Simulation summary

Experiment gives unstrained AlCu (C2/m) a volume of 14.03 Å³/atom (diffraction). EAM (force field) predicts that intermetallic AlCu (P6̄m2) (uniaxial [11̄00] strain of +2%) has an average volume per atom of 13 Å^3/atom.
PBEsol predicts that a 2D sheet of vanadium selenide VSe₂ has an E_vac − E_VBM of 5.5 eV.
PBEsol predicts that intermetallic TaNb₂WRu₂ (P4mm) ((110) in-plane biaxial strain of -0.75%) has a N(E) within ~0.2 eV of E_F of 0.800 states/eV per atom, a strain-induced change in total energy of 2.249 meV atom⁻¹ and an average in-plane stress (tensile positive) of -2.879 GPa.
MACE-MPA-0 (machine-learned potential) gives α-PbO2-type TiO₂ (uniaxial [001] strain of +1.6%) a strain-induced change in total energy of 2.031 meV atom⁻¹ and a stress along the uniaxial loading direction (positive for tension) of 3.873 GPa.
PW91 gives a 2D sheet of gallium telluride GaTe (uniaxial ΔL/L_0 = +3% along the in-plane direction orthogonal to a shortest lattice vector) a calculated smallest direct gap of 1.412 eV.
LDA predicts that Hf3V2Te10 (P-3m1) (remark: doubtful: the average over energy may be far from the value at the Fermi level itself, and can even change the other way) has a N(E) within ~0.4 eV of E_F of 0.576 states/eV per atom.
LDA predicts that the manganese selenide MnSe (P6₃/mmc) (remark: not the ground state; without LO-TO splitting) has a highest optical phonon frequency at Γ of 220 cm⁻¹.
In the lab, LiI (P63mc) shows a = 4.514, c = 7.311 Å (film, X-ray diffraction). In the lab, unstrained LiI (Fm-3m) shows a density of 4.08 g/cm³ (298 K, Eu-activated). PBEsol gives wurtzite LiI ((0001) in-plane biaxial strain of -1.5%) an a-axis lattice constant of 4.428 Å, a c of 7.375 Å, a volumetric mass density of 3.550 g cm⁻³, a mean distance to the closest neighbouring atom of 2.726 Å, a minimum distance from I to its nearest neighbors of 2.726 Å and a longest I bond length in the first coordination shell of 2.740 Å.
PBEsol predicts that the magnesium nickel scandium oxide MgNiSc₄O₈ (F4̄3m) has an average volume per atom of 12 Å^3/atom.
PBEsol predicts that InAlTe2 (R-3m) (-1.2% uniaxial strain along [11-20]) has an average volume per atom of 28 Å^3/atom.
PBEsol predicts that the scandium indium yttrium nitride Sc₂InY₂N₅ (Immm) has an average volume per atom of 13 Å^3/atom.
PBEsol gives intermetallic Ca₂HfMnBi₄ (P4̄m2) an a-axis lattice constant of 4.408 Å, a c of 11.07 Å, a volumetric mass density of 8.873 g cm⁻³ and a mean distance to the closest neighbouring atom of 3.052 Å.
MACE-MPA-0 (machine-learned potential) predicts that a 2D sheet of GaIn₃Se₃S (ε_biax = +1.2% in plane) has a strain-induced change in total energy of 2.304 meV atom⁻¹ and an avg. in-plane σ_2D (tension > 0) of 0.862 N/m.
PBE gives AlB2-type CrB₂ (P6/mmm) (external pressure of 4 GPa) a volumetric change of -1.627 %.
PBE gives RuCu2Al6 (Fmmm) a calculated E_gap of 0.0 eV.
PBE predicts that the cobalt nickel silicide CoNi₃Si₄ (Pm) ((010) in-plane biaxial strain of +1.5%) has an a-axis lattice constant of 5.303 Å, a cell parameter along the b axis of 3.151 Å, a c of 5.813 Å, a volumetric mass density of 5.937 g cm⁻³, a mean distance to the closest neighbouring atom of 2.288 Å and a minimum distance from Ni to its nearest neighbors of 2.284 Å.